* Ta₆PbC₃Ge₄ (R3m, rhombohedral): r²SCAN volume 18.0 Å3/atom
* C₆H₁₀Br₂HgN₂S₄ (P1̄, triclinic), at 3 GPa: r2SCAN+D3(BJ) volume 11.9 Å3/atom [measured: C6H10Br2HgN2S4 (P-1) at ambient pressure: volume 14.02 Å³/atom (293 K, diffraction)]